{"formula": "Ru-substituted Rh(111) with 25% Ru in the first atomic layer", "xc": "RPBE", "remark": "the added element's arrangement is assumed", "work function [eV]": 5.0}
{"formula": "Rh2Si", "sg": "Pnma", "case": "(111) surface, outer planes as cut: Rh/Si/Si/Rh at depths of 0.0/0.6/0.8/0.9 Å, axes: 5.5 × 3.9 × 7.4 Å", "xc": "optB88-vdW//rev-vdW-DF2", "remark": "not checked against measurements", "work function [eV]": 4.7}
{"formula": "tetragonal Al3Zr", "sg": "I4/mmm", "case": "(1 0 3) surface plane, outer planes as cut: Al/Al/Al/Zr at depths of 0.0/0.4/0.8/1.2 Å, axes: 4.0 × 4.0 × 17.3 Å", "xc": "rev-vdW-DF2", "remark": "not checked against measurements", "work function [eV]": 4.4, "measured": "Al3Zr (phase not stated): work function = 3.31 eV (1400 K, approximate)"}
{"formula": "NiSi2", "case": "(1 1 1) surface plane, fluorite phase, no surface reconstruction, intact Si-Ni-Si triple layer on top", "xc": "RPBE on rescaled PBEsol geometries", "remark": "not checked against measurements", "work function [eV]": 4.5}
{"formula": "TaSi2", "sg": "P6422", "case": "(10-10) surface, outer planes as cut: Si2/Si/Ta2/Si at depths of 0.0/0.7/1.4/2.2 Å", "xc": "optB88-vdW//rev-vdW-DF2", "remark": "not checked against measurements", "work function [eV]": 4.6, "measured": "TaSi2 (P6222): work function = 4.71 eV (298 K)"}
{"formula": "tetragonal WSi2", "sg": "I4/mmm", "case": "(1 0 1) surface plane, outer planes as cut: W/Si/Si/W at depths of 0.0/1.0/2.0/3.0 Å, axes: 3.2 × 3.2 × 7.9 Å", "xc": "RPBE//rev-vdW-DF2", "remark": "not checked against measurements", "work function [eV]": 3.7, "measured": "WSi2 (I4/mmm): work function = 4.7 eV (300 K)"}
{"formula": "hexagonal Al5W", "sg": "P6322", "case": "(10-10) surface plane, outer planes as cut: Al3W/Al4/Al3W/Al2 at depths of 0.0/1.4/2.9/4.2 Å", "xc": "optB88-vdW//rev-vdW-DF2", "remark": "not checked against measurements", "work function [eV]": 4.3}
{"formula": "Cu", "sg": "Fm-3m", "case": "(223) surface, unreconstructed, vicinal to (111)", "xc": "DFT-PBEsol", "remark": "not checked against measurements", "work function [eV]": 4.7, "measured": "Cu (Fm-3m): work function = 4.7 eV (photoelectric)"}
{"formula": "orthorhombic IrSi", "sg": "Pnma", "case": "(1 0 1) surface plane, outer planes as cut: Si/Si/Si/Si at depths of 0.0/0.5/1.5/2.1 Å, axes: 5.6 × 3.3 × 6.3 Å", "xc": "r²SCAN+rVV10//rev-vdW-DF2", "remark": "not checked against measurements; the surface reconstructs far from this termination", "work function [eV]": 4.8, "measured": "IrSi (Pnma): work function = 5.08 eV (photoemission in UHV)"}
{"formula": "cubic Al2Pt", "sg": "Fm-3m", "case": "(2 2 1) surface plane, outer planes as cut: Al2/Pt/Al2/Pt at depths of 0.0/0.5/1.0/1.5 Å", "xc": "RPBE//rev-vdW-DF2", "remark": "not checked against measurements; the surface reconstructs far from this termination", "work function [eV]": 4.0}
{"formula": "W", "sg": "Im-3m", "case": "(5 4 -1) surface, unreconstructed, vicinal to (110)", "xc": "LDA on rescaled PBEsol geometries", "remark": "not checked against measurements", "work function [eV]": 4.9}
{"formula": "bare Ru(0001)", "xc": "r²SCAN+rVV10", "work function [eV]": 5.2}